First-principles data

Crystal	Symmetry	Case	Functional	Remark	Computed band-gap energy [eV]	measured
monoclinic HfS2 (hafnium disulfide)	C2/m	-	DFT-LDA	-	0.7	HfS2 (phase not stated): band gap = 1.96 eV (single crystal, 298 K, indirect, E perpendicular to c, optical transmission)
rhombohedral PbCdTe2	R-3m	-	hybrid DFT (HSE06)	doubtful: so small a gap may close between the k-points	0.1	-
cubic Ca6SnPbO2	Fm-3m	-	revPBE	-	0.0	-
HfO2 (hafnium oxide)	-	(001)-oriented film, about 8 Å thick, with sulfur in place of the outermost oxygen	hybrid DFT (HSE06)	-	2.6	-
trigonal CdZnS2	P3m1	(11-20) surface plane, 6.0 Å slab	GLLB-SC	-	4.0	-
HfMoWTiO8	Pmmm	-	MS2	-	0.0	-
marcasite-type RuAs2	Pnnm	-	DFT (PBE)	-	0.4	band gap = 0.69 eV (powder, temperature-dependent resistivity)
rhombohedral BiSbTe3	R3m	two-dimensional structure, 1 monolayer	r2SCAN+rVV10	-	1.1	-
trigonal MgZnSe2	P3m1	(11-20) surface plane, 8.2 Å slab	HSE06@PBE	-	3.4	-
Nb2W2Mo	C2/m	-	DFT-LDA	-	0.0	-
orthorhombic Ni2GaSb	Pmn2_1	(100) surface plane, 5.5 Å slab	DFT (PBE)	-	0.0	-
tetragonal yttrium dicarbide	-	(100) surface plane, 9.1 Å slab	DFT-LDA	-	0.0	bulk YC2 (CaC2 type (C11a), body-centred tetragonal, I4/mmm): band gap = 0 eV (a metal, no gap)
monoclinic Si2GeP4	P2_1/m	-	optB86b-vdW	-	0.0	-
tetragonal bismuth oxybromide	-	-	HSE06@PBE	-	3.0	optical gap = 2.72 eV (powder, Kubelka-Munk plot, indirect (exponent 1/2), UV-vis diffuse reflectance)
hexagonal InGaSe2	P6_3mc	two-dimensional structure, 1 monolayer	HSE06@PBE	-	2.3	-
Al2AsBi	R3m	(11-20) surface, 6.4 Å film	DFT (r2SCAN)	-	0.0	-
orthorhombic AlTaO4 (aluminum tantalate)	Pbcn	(010) surface plane, 16.9 Å slab	HSE06@PBE	-	5.2	-
tetragonal Ca4AsSbO	I4mm	(100) surface plane, 9.1 Å slab	DFT (PBEsol)	-	0.3	-
Cr	-	(001) film, about 10 Å thick, with Co for the outermost Cr	DFT (PBE)	-	0.0	-
rhombohedral NiBr2 (nickel bromide)	R-3m	two-dimensional structure, 3L	HSE03	-	3.0	NiBr2 (R-3m): band gap = 3.4 eV (film, 1 layer, 6 K, constant-current STS)
Li3Bi (lithium bismuthide)	-	(0001)-oriented film, about 8 Å thick, with potassium in place of the outermost lithium	DFT (PBE)	-	0.0	-
TaNbN2	Imm2	(100) surface, 5.8 Å film	optB88-vdW	-	0.0	-
HfSnS3Se	Cm	-	DFT-LDA	-	0.0	-
TiGe2O6	C2	-	PBE0	-	6.8	-